Computed values

tetragonal RbLiCl2 (I-42d)
functional: HSE06 hybrid DFT
calculated minimum direct band gap: 6.29 eV

tetragonal PbAlI5 (I-4)
functional: HSE06 hybrid DFT
calculated minimum direct band gap: 2.68 eV

AlAsO4 (I41md)
functional: HSE06 hybrid DFT
calculated minimum direct band gap: 3.04 eV
mass density: 5.16 g cm⁻³
formation energy ΔEcp relative to the most competing phases: 71 meV per atom
measured: AlAsO4 (P3121): density 3.25 g/cm³

tetragonal RbTlBr2 (P4/mmm)
functional: HSE06 hybrid DFT
calculated minimum direct band gap: 3.47 eV

trigonal MnGe3Te4 (P3m1)
functional: HSE06 hybrid DFT
calculated minimum direct band gap: 0.58 eV

tetragonal KLiO (P4/nmm)
functional: HSE06 hybrid DFT
calculated minimum direct band gap: 3.31 eV

RhTeCl (C2/m)
functional: HSE06 hybrid DFT
calculated minimum direct band gap: 1.73 eV
measured: band gap 0.7 eV (295 K, transmission EELS excitation onset)

orthorhombic SrPbBrCl3 (Pmn21)
functional: HSE06 hybrid DFT
calculated minimum direct band gap: 4.48 eV

tetragonal Bi2WSiO8 (I-4)
functional: HSE06 hybrid DFT
calculated minimum direct band gap: 3.34 eV

Ag3AsO4 (P-43n)
functional: HSE06 hybrid DFT
calculated minimum direct band gap: 1.39 eV
measured: band gap 1.55 eV (powder, diffuse reflectance)

monoclinic InGa2Si3S3 (C2/m)
functional: r2SCAN meta-GGA
calculated minimum direct band gap: 1.42 eV

cubic AcP (Fm-3m)
functional: HSE06 hybrid DFT
calculated minimum direct band gap: 0.72 eV